First-principles data

GW (G0W0 from PBE) predicts that 1T-SnS2 (at a pressure of 1.5 GPa) has a calculated band gap of 1.74 eV. Measurements on SnS2 (P-3m1) at ambient pressure find a band gap of 2.31 eV.
PBEsol predicts that cubic CdF2 has a ρ_calc of 6.358 g cm⁻³, a mean nearest-neighbour distance of 2.337 Å, a unit-cell parameter a of 5.396 Å and a Cd-site bond length averaged over the 8 nearest neighbours of 2.337 Å. In the lab, it shows a density of 6.3 g/cm³ (298 K) and a = 5.389 Å (fluorite).
r2SCAN gives Si2CSn (Fmm2) (uniaxially strained by +2% along [001]) a unit-cell parameter a of 3.665 Å, a lattice parameter b of 8.899 Å, a c of 9.251 Å, a ρ_calc of 4.114 g cm⁻³, a mean nearest-neighbour distance of 2.000 Å and a d_min(C–first shell) of 1.922 Å.
LDA predicts that Li3Sb (Fm-3m) (+1% uniaxial deformation along [111], cell otherwise fixed) has a calculated Eg^dir of 2.632 eV. When Li3Sb (Fm-3m) is measured, the smallest direct gap is 3.1 eV (film, optical).